Calculated properties

[LDA] CsKH2Br4 (I422): mean electron effective mass = 0.33 electron masses
[PBEsol] AlCoRhNi (Pmmm): net magnetic moment = 0.5 μB per atom
[r²SCAN] IrPtCu2Al4 (P3m1, trigonal): volume = 15 Å³ per atom
[PBEsol] CuZn2AlS4 (I-4, tetragonal): elastic constant C13 = 69.96 GPa, elastic constant C33 = 113.3 GPa, elastic constant C44 = 48.73 GPa, Poisson's ratio (Hill average) = 0.317, longitudinal speed of sound in a polycrystal = 5.813 km/s, transverse speed of sound in a polycrystal = 3.008 km/s
[AM05] Y2CoNiIn4 (Amm2, orthorhombic): volume = 20 Å³ per atom
[PBEsol] WAlO4 (C2/m, monoclinic), -2% biaxial strain in the (001) plane: lowest optical phonon at the zone centre (negative if imaginary) = 153.7 cm⁻¹
[r²SCAN] HfNb2Si2C5 (R3m, rhombohedral) (remark: without LO-TO splitting): highest zone-center phonon frequency = 826 cm⁻¹
[PBEsol] Zr2TaN3 (Immm): volume = 11 Å³ per atom
[PBEsol] copper scandium oxide (C2/m, monoclinic) (remark: doubtful: it relaxed to a cell whose proportions differ from the given one's by over 8%): shear modulus (Hill average) = 46.20 GPa, Young's modulus (Hill average) = 125.6 GPa, elastic constant C11 = 217.1 GPa, elastic constant C12 = 72.22 GPa, elastic constant C13 = 108.8 GPa, elastic constant C33 = 392.3 GPa
[GW (G₀W₀@r2SCAN)] CuNbO3 (C2/m, monoclinic), +2% biaxial strain in the (001) plane, other dimensions held: calculated smallest direct gap = 2.335 eV [observed: unstrained CuNbO3 (C2/m): smallest direct gap = 2.09 eV (powder, diffuse reflectance)]
[r2SCAN+rVV10] Hf5Co (P4/mmm, tetragonal): volume = 20 Å³ per atom
[r²SCAN] ordered GaP0.8As0.2 (R3m, rhombohedral): lowest optical phonon at the zone centre (negative if imaginary) = 54.51 cm⁻¹, mean lattice thermal conductivity at 300 K = 45.79 W/(m K), lattice thermal conductivity across the c axis at 300 K = 51.40 W/(m K), mean lattice thermal conductivity at 300 K with a single isotope of each element = 47.92 W/(m K)
[PET-OMat-S+D3(BJ) (machine-learned potential)] ordered Rb0.5K0.5AgSe (P-3m1, trigonal): bulk modulus = 31 GPa
[PET-OMat-S (machine-learned potential)] ordered Mg0.75Zn0.25Se (Amm2, orthorhombic): bulk modulus = 47 GPa
[PBEsol] ordered HgS0.75Te0.25 (R3m, rhombohedral): lowest optical phonon at the zone centre (negative if imaginary) = 15.21 cm⁻¹
[r2SCAN+D3(BJ)] ordered Cs1.5Rb0.5Se (P-4m2, tetragonal) (remark: without LO-TO splitting): highest zone-center phonon frequency = 109 cm⁻¹
[HSE06] monoclinic WO3 (P21/c), at 5 GPa: volume = 12 Å³ per atom [observed: WO3 (P21/c) at ambient pressure: volume = 13.22 Å³/atom (diffraction)]
[r²SCAN] LuSb2O4Cl (P4/mmm), +0.8% biaxial strain in the (100) plane: lowest optical phonon at the zone centre (negative if imaginary) = 69.40 cm⁻¹, mean electronic relative permittivity = 5.458, long-wavelength refractive index (mean over directions) = 2.336
[SG4] Ti2ZnN MAX phase: formation energy = -1.1 eV per atom
[PBEsol+D3] InGaAl2Sb4 (P-4m2): hole mass (harmonic mean over directions) = 0.105 m_e
[PBEsol] Y2Ir2Cu (Immm, orthorhombic), -4.5% uniaxial strain along [010], other dimensions held: density of states within about 0.2 eV of the Fermi level = 0.707 states/eV per atom, energy relative to the unstrained cell = 30.63 meV/atom, uniaxial stress, positive in tension = -12.01 GPa
[HISS] Nb5Al3 (Cmmm, orthorhombic): lowest optical phonon at the zone centre (negative if imaginary) = 129.1 cm⁻¹
[PBEsol] Ca4Co (Pm-3m): volume = 32 Å³ per atom
[r2SCAN+SOC] BaLa2SnO6 (R3), +3% uniaxial strain along [0001]: volume = 17 Å³ per atom